First-principles data

At the PBEsol level, SrCu3Ga (#107) shows a volume of 17.7 A^3/atom.

According to vdW-DF3-opt1, GeNH6F (#160) has a volume of 10.1 A^3/atom.

According to r2SCAN, Pt3Ag5 (R-3m) has a volume of 16.3 A^3/atom.

At the r2SCANh level, B4PAs2Sb (#160) ((11-20) in-plane biaxial strain of +0.5%) shows a volume of 14.3 A^3/atom.

According to PET-OMat-S (machine-learned potential), CsRbZnTe (#216) has a volume of 44.0 A^3/atom.

At the r2SCAN level, MgCd4S2Se3 (R3m) shows a volume of 26.9 A^3/atom.

At the vdW-DF-cx level, ZnCN2 (R-3m) (-0.8% biaxial strain in the (11-20) plane) shows a volume of 10.6 A^3/atom. Experimentally, unstrained ZnCN2 (I-42d) has a volume of 13.16 Å³/atom (293 K, diffraction).

At the LDA level, Hf2SnS3Se3 (#156) shows a volume of 22.2 A^3/atom.

According to PET-MAD-S 1.6 (machine-learned potential), HP3-silicon(IV) sulfide (uniaxial strain ∥ [001]: -1.5%) has a volume of 22.4 A^3/atom. In experiments on unstrained SiS2 (I-42d), the volume is 21.34 Å³/atom (diffraction).

At the CHGNet 0.3.0+D3(BJ) (machine-learned potential) level, Cd2Mg2S3Se (Pmm2) (at 1 GPa) shows a volume of 24.0 A^3/atom.

According to mBEEF, Sr2Pb4Te5S (#12) has a volume of 34.4 A^3/atom.

According to revTPSS, InAl3As2Sb2 (#160) has a volume of 27.6 A^3/atom.

At the PBEsol level, Hf2TaNbC4 (#139) shows a volume of 11.5 A^3/atom.

According to PBEsol, Zn4AsPN6 (#8) ((010) in-plane biaxial strain of -1%) has a volume of 10.8 A^3/atom.

According to B1WC, InAl5AsSb5 (P3m1) has a volume of 28.6 A^3/atom.

At the PET-OMat-S (machine-learned potential) level, Al4N3P (#8) shows a volume of 12.8 A^3/atom.

At the HSE12 level, MgIn2GeN4 (#121) shows a volume of 13.4 A^3/atom.

According to LDA, MgHfPd2 (Fm-3m) (+3% biaxial strain in the (111) plane) has a volume of 16.7 A^3/atom.

According to PBEsol, AuZn (#129) has a volume of 15.7 A^3/atom. Experiment gives AuZn (Pm-3m) a volume of 15.48 Å³/atom (diffraction).

According to PBEsol, CsBi2F7 (#65) (uniaxial strain ∥ [001]: -0.75%) has a volume of 19.4 A^3/atom.

At the BEEF-vdW level, HfZrSe2Te2 (P2/m) shows a volume of 30.1 A^3/atom.

At the r2SCAN level, MgHg6Se5Te2 (R3m) (-0.8% biaxial strain in the (0001) plane) shows a volume of 30.6 A^3/atom.

At the PET-OMAD-S+D3(BJ) (machine-learned potential) level, Hf2GeN4 (#122) (uniaxial strain ∥ [001]: +2.4%) shows a volume of 12.4 A^3/atom.

According to r2SCAN, BiGaO3 (#8) has a volume of 13.0 A^3/atom.

According to PBEsol, Zr2Zn3Si (Pmm2) has a volume of 16.2 A^3/atom.

At the r2SCAN level, pyrochlore lutetium dititanate shows a volume of 11.4 A^3/atom.

According to rVV10, Ge3S3Se2Te (#156) has a volume of 22.9 A^3/atom.

According to SevenNet-0 (machine-learned potential), MgY3C (#221) has a volume of 24.7 A^3/atom.

According to r2SCAN, orthorhombic strontium zirconium oxide (#62) ((001) in-plane biaxial strain of +2%) has a volume of 14.2 A^3/atom. Experimentally, unstrained SrZrO3 (Pnma) has a volume of 13.79 Å³/atom (diffraction).

According to r2SCAN+rVV10, AlB2N3 (#8) (uniaxial strain ∥ [100]: -2%) has a volume of 8.4 A^3/atom.

At the LAK level, SrHfPt (#129) shows a volume of 28.0 A^3/atom.

According to HSE06+D3(BJ), V2SnWS8 (Pmm2) has a volume of 17.7 A^3/atom.